Calculated properties

Calculations on thallium pyrovanadate (Tl$_{4}$V$_{2}$O$_{7}$) in No. 164 with DFT (r2SCAN) yield a field gradient Vzz (V) of 4.01 ×10²¹ V/m², a field gradient's asymmetry (V) of 0.00, a quadrupole coupling size (V) of 5.04 MHz and a highest NQR line (V) of 1.08 MHz. Calculations on CaMnAs2 in P4/nmm with DFT (r2SCAN) yield a wavelength (dip in reflectance) of 480 nm and a reflectance (dip in reflectance) of 32 %. With DFT (r2SCAN), we obtain for Y$_{3}$Au$_{2}$Ge$_{4}$ in No. 12 a mean Bader charge (Y) of 1.76 e, a mean Bader charge (Au) of -1.33 e and a mean Bader charge (Ge) of -0.65 e. Calculations on Nb$_{5}$Al$_{2}$Sb in No. 140 with DFT (r2SCAN) yield a mean Bader basin volume (Nb) of 18.0 Å³, a mean Bader basin volume (Al) of 14.5 Å³ and a mean Bader basin volume (Sb) of 24.0 Å³. Calculations on NaOsO3 in Pnma with DFT (r2SCAN) yield a mean spins with what they induce (Os) of 2.14 μB. Calculations on Ca$_{2}$Ir$_{3}$AlSi$_{4}$ in No. 115 with DFT (r2SCAN) yield a wavelength (dip in reflectance) of 430 nm and a reflectance (dip in reflectance) of 38 %. With DFT (r2SCAN), we obtain for Sr3Zn2In3 in Cmcm a formation energy of -0.5 eV/atom. With DFT (r2SCAN), we obtain for SrPd$_{12}$ in No. 139 a width of hyperbolic range of 0.00 eV and a mean interband ε2 from 800 to 2500 nm of 47. Calculations on SrAgAu$_{2}$Al in No. 119 with DFT (r2SCAN) (remark: metallic, and in good metals electrons carry most of the heat) yield a bulk over shear modulus of 6.21, a longitudinal sound speed of 3.16 km/s, a transverse sound speed of 1.15 km/s, a mean sound speed of 1.31 km/s, a Debye temperature of 138 K and a minimum lattice thermal conductivity of 0.38 W/(m K). Calculations on K$_{2}$ZrTeS$_{2}$ in No. 63 with r2SCAN+rVV10 yield a field gradient Vzz (K) of -1.27 ×10²¹ V/m², a field gradient's asymmetry (K) of 0.85, a quadrupole coupling size (K) of 1.85 MHz, a highest NQR line (K) of 1.03 MHz, a field gradient Vzz (Zr) of 8.36 ×10²¹ V/m² and a field gradient's asymmetry (Zr) of 0.28. With r2SCAN+rVV10, we obtain for C40H24S2 in P-1 a volume of 10 Å³/atom. Experiment gives it a volume of 10.57 Å³/atom (200 K, diffraction). With DFT (r2SCAN), we obtain for Na$_{3}$Y$_{3}$NpS$_{8}$ in No. 166 a field gradient Vzz (Na) of -0.137 ×10²¹ V/m², a field gradient's asymmetry (Na) of 0.05, a quadrupole coupling size (Na) of 0.344 MHz, a highest NQR line (Na) of 0.172 MHz, a field gradient Vzz (Y) of 2.10 ×10²¹ V/m² and a field gradient's asymmetry (Y) of 0.41. Calculations on KLi$_{2}$Bi$_{3}$S$_{6}$ in No. 12 with r2SCAN shifted to the HSE06 gap yield a refractive index at 589 nm (at 32° from a) of 2.94, a refractive index at 589 nm (at 45° from c) of 3.24 and a refractive index at 589 nm (along b) of 3.28. Calculations on TaNbCo in No. 69 with DFT (r2SCAN) yield a shear modulus of 73.5 GPa, a Young's modulus of 199 GPa, a Poisson ratio of 0.35, a density of 12 g/cm³, a hydrostatic bulk modulus of 223 GPa and a universal anisotropy index of 0.58. With r2SCAN+U+rVV10 shifted to the HSE06 gap, we obtain for KMnSbI6 in P312 a refractive index at long wavelengths of 2.29, an electronic permittivity of 5.24, a refractive index at 589 nm of 2.51, a birefringence at long wavelengths of 0.078, a birefringence at 589 nm of 0.122 and a Abbe number of 6.6. Calculations on LaRhAuAl$_{2}$ in No. 129 with DFT (r2SCAN) yield a reflectance (450 nm) of 52 %, a reflectance (550 nm) of 53 %, a reflectance (633 nm) of 53 % and a reflectance (650 nm) of 54 %. Calculations on Ca2BiGaO6 in P21/c with DFT (r2SCAN) yield an electrons per atom (filled shells, Bi 6s) of 1.0, a band centre from the valence band top (filled shells, Bi 6s) of -8.50 eV, an electrons per atom (filled shells, Bi 6p) of 1.2, a band centre from the valence band top (filled shells, Bi 6p) of -3.68 eV, an electrons per atom (filled shells, Ga 4s) of 0.5 and a band centre from the valence band top (filled shells, Ga 4s) of -5.72 eV. Calculations on Na$_{2}$TlIrCl$_{8}$ in No. 10 with r2SCAN+rVV10 shifted to the HSE06 gap yield a refractive index at long wavelengths of 2.06, an electronic permittivity of 4.23, a refractive index at 589 nm of 2.31, a birefringence at long wavelengths of 0.342, a birefringence at 589 nm of 0.676 and an onset of direct absorption at 1 per μm of 1.97 eV. With r2SCAN+rVV10, we obtain for Sn$_{2}$SbSe in No. 123 a band centre from the Fermi level (filled shells, Sb 5p) of -3.28 eV, an electrons per atom (filled shells, Se 4p) of 4.5 and a band centre from the Fermi level (filled shells, Se 4p) of -3.36 eV. With DFT (r2SCAN), we obtain for TiRuPtCu in Pmmm a plasma frequency of 4.02 eV, a rms Fermi velocity of 3.53 ×10⁵ m/s, a resistivity times mean free path of 12.2 ×10⁻¹⁶ Ω m², a lowest plasma frequency of 3.17 eV, a highest plasma frequency of 4.84 eV and a resistivity times mean free path along best axis of 8.55 ×10⁻¹⁶ Ω m². With DFT (r2SCAN), we obtain for RhCuZn$_{2}$ in No. 123 a permittivity at 633 nm (ε1) of 2.1 and a permittivity at 633 nm (ε2) of 16. With DFT (r2SCAN), we obtain for Pd$_{6}$Pt$_{2}$Al in No. 12 a width of hyperbolic range of 0.00 eV and a mean interband ε2 from 800 to 2500 nm of 50. Calculations on CaPdSn$_{2}$ in No. 63 with DFT (r2SCAN) yield an interband ε2 (3 eV) of 14 and an interband ε2 (5 eV) of 6.4. Calculations on LaY3Co2 in C2/m with DFT (r2SCAN) yield a states at the Fermi level of 0.74 per eV per atom.